Computed values

PBE0 gives TlInN2 [P3m1] a computed minimum direct energy gap of 0.820 eV. PBE0@PBE predicts that ordered Ge1.5Si1.5N4 [Imm2, No. 44] (biaxial ε_∥ = +2%, (001) plane) has a computed minimum direct energy gap of 3.982 eV. LDA predicts that wurtzite InP has a computed minimum direct energy gap of 0.658 eV. As measured, InP (P63mc) has a band gap of 1.42 eV (nanostructure, 300 K, photoluminescence). GW (G₀W₀@PBE) predicts that ordered In0.5Sc0.5N [P3m1, No. 156] has a computed minimum direct energy gap of 2.116 eV.